Calculated properties

HSEsol predicts that a (100) slab of YInGaN3 (P2_1) (10.6 Å thick film) has a calculated smallest direct gap of 2.536 eV.

HISS predicts that a (11-20) slab of ordered Cd0.25Hg0.75S0.5Te0.5 (R3m) (4.4 Å thick film) has a calculated smallest direct gap of 2.435 eV.

HSEsol predicts that an isolated sheet of TlOCl (Pmmn) (2 layers thick) has a calculated smallest direct gap of 2.446 eV.

hybrid DFT (HSE06) predicts that the (11-20) surface of Ga2PSb (P3m1) (8.1 Å film) has a calculated smallest direct gap of 1.872 eV.

HISS gives a (11-20) slab of TlCdInBr6 (P312) (14.0 Å thick film) a calculated smallest direct gap of 4.292 eV.

HISS gives BeZnGe2As4 (I-42m) a calculated smallest direct gap of 1.044 eV and a hole mass (harmonic mean over directions) of 0.166 m_e.

BLYP+D3(BJ) predicts that RbNaO (P4/nmm) has a calculated smallest direct gap of 2.423 eV.

HISS predicts that the (11-20) surface of FrYO2 (P63/mmc) (5.3 Å film) has a calculated smallest direct gap of 2.877 eV.

hybrid DFT (HSE06) gives a sheet of LiSO3F (C2/m) (2 layers) a calculated smallest direct gap of 8.083 eV.

HSEsol gives InAl2P2As (Cm) a calculated smallest direct gap of 2.294 eV.

hybrid DFT (HSE06) gives a (010) slab of ordered Cd0.5Hg0.5Se (Cm) (4.3 Å thick film) a calculated smallest direct gap of 2.251 eV.

HISS predicts that the (11-20) surface of LaAgSeTe (R-3m) (4.7 Å film) has a calculated smallest direct gap of 2.674 eV.

hybrid DFT (HSE06) predicts that a (11-20) slab of BeHgS2 (R3m) (5.6 Å thick film) has a calculated smallest direct gap of 2.812 eV.

HSE06+D3 predicts that an isolated sheet of SiSSe (P2_1/c) (3 layers thick) (remark: doubtful: the cell may not be fully relaxed) has a calculated smallest direct gap of 4.016 eV.

DFT (PBEsol) gives the (11-20) surface of KCuTe (P63/mmc) (6.6 Å film) a calculated smallest direct gap of 1.827 eV.

BEEF-vdW predicts that K2MgH4 (I4/mmm) has a calculated smallest direct gap of 4.127 eV.

hybrid DFT (HSE06) predicts that a (11-20) slab of BaIrPdO6 (P312) (10.5 Å thick film) (remark: doubtful) has a calculated smallest direct gap of 0.939 eV.

hybrid DFT (HSE06) gives a (11-20) slab of Li4ZnN2 (R-3m) (3.6 Å thick film) a calculated smallest direct gap of 1.970 eV.

DFT (PBEsol) predicts that a (010) slab of ordered Hg0.25Zn0.75S0.25Te0.75 (Amm2) (17.0 Å thick film) has a calculated smallest direct gap of 0.277 eV.

hybrid DFT (HSE06) predicts that a (10-10) slab of Rb2NaIrBr6 (P-3m1) (19.1 Å thick film) has a calculated smallest direct gap of 3.300 eV.

hybrid DFT (HSE06) predicts that a (11-20) slab of Ga4AlN2P3 (R3m) (3.6 Å thick film) has a calculated smallest direct gap of 3.271 eV.

HSE03 predicts that a (100) slab of ordered CdSe0.8Te0.2 (I-4) (4.9 Å thick film) has a calculated smallest direct gap of 2.332 eV. As measured, CdSe0.8Te0.2 (alloy, P63mc) has a band gap of 1.56 eV (film, optical absorption).

r2SCAN+rVV10 gives an isolated sheet of TiCl2 (R3m) (3 layers thick) a calculated smallest direct gap of 1.159 eV.

HSEsol predicts that ScAlTa2O8 (Cmmm) has a calculated smallest direct gap of 3.922 eV and a hole mass (harmonic mean over directions) of 1.834 m_e.

N12 predicts that KTe (P6_3/mmc) has a calculated smallest direct gap of 0.668 eV.

HISS predicts that a (100) slab of ordered InP0.5As0.5 (Pmn2_1) (4.2 Å thick film) has a calculated smallest direct gap of 2.647 eV.

hybrid DFT (HSE06) gives CaMg5As4 (P-3m1) a calculated smallest direct gap of 1.957 eV.

HSEsol predicts that an isolated sheet of Li2PdBr6 (P-31m) (2 layers thick) has a calculated smallest direct gap of 2.329 eV.

HSEsol predicts that a (100) slab of CsAuH3 (I4/mmm) (6.2 Å thick film) has a calculated smallest direct gap of 4.353 eV.

OFR2 predicts that the (110) surface of TiO2-II (Pbcn) (10.5 Å film) has a calculated smallest direct gap of 2.822 eV. In experiments on bulk TiO2 (anatase, I41/amd), the smallest direct gap is 3.5 eV.

hybrid DFT (HSE06) gives ordered PbSnS1.5Se0.5 (R-3m) a calculated smallest direct gap of 0.230 eV.

hybrid DFT (HSE06) gives a (001) slab of B-Ta2O5 (5.4 Å thick film) a calculated smallest direct gap of 4.321 eV. In the lab, bulk Ta2O5 (Amm2) shows a band gap of 4.0 eV (powder, diffuse reflectance).